Calculated properties

At the HSE06@PBE level, cubic N₄Si₃ shows a theoretical band gap of 4.66 eV. As measured, it has a band gap of 4.8 eV (cubic spinel, powder, soft X-ray absorption and emission spectroscopy).

At the HSE06 level, MgLa2TiO6 (P21/c) (at 12 GPa) shows a theoretical band gap of 4.98 eV.

According to HSE06@PBE, Al₆Ga₂NP₇ (Cm, monoclinic) has a theoretical band gap of 1.32 eV.

At the WC level, marcasite FeS₂ shows a theoretical band gap of 0.92 eV.

According to HSE06@PBE, BaO₉Pb₂Zr₃ (Amm2, orthorhombic) (+3% axial strain along [100] at fixed cross-section) has a theoretical band gap of 4.41 eV.

At the vdW-DF level, rutile PtO2 (P42/mnm) shows a theoretical band gap of 0.00 eV. In experiments on PtO2 (P-3m1), the band gap is 1.3 eV (film, optical).

According to HSE06@PBE, Ge₆Si₅Sn (Pm, monoclinic) (+1.6% uniaxial strain parallel to [100]) has a theoretical band gap of 0.75 eV.

At the LAK level, GeNbO₈Zr₂ (P4̄m2, tetragonal) shows a theoretical band gap of 0.00 eV.

At the HSE06 level, NaLiBr2 (P4/mmm) (on the lattice of NaLiCl2) shows a theoretical band gap of 6.53 eV.

According to optB88-vdW, Cd3STe2 (Cm) (at 2 GPa) has a theoretical band gap of 0.27 eV.

According to HSE06@PBE, h-BN-type MgO (input structure: wurtzite (B4)) has a theoretical band gap of 5.20 eV. In experiments on MgO (rock salt, Fm-3m), the band gap is 7.7 eV.

At the HSE06 level, Ge₂O₈SiSn (Pmmm, orthorhombic) shows a theoretical band gap of 3.09 eV.

At the PBEsol level, GeO₄Si (P2₁, monoclinic) (biaxially strained by +2% in the (001) plane) shows a theoretical band gap of 4.20 eV.

According to HSE06, CdSnGe2O4 (I4mm) (on the lattice of MgSnGe2O4) has a theoretical band gap of 0.71 eV.

According to HSE06@PBE, β-Li₃O₄P (Pmn2₁, orthorhombic) has a theoretical band gap of 7.70 eV. Experiment gives Li3O4P (γ, Pnma) a band gap of 8.0 eV (single crystal).

According to PBE, MnSiO4 (Cmmm) has a theoretical band gap of 0.57 eV.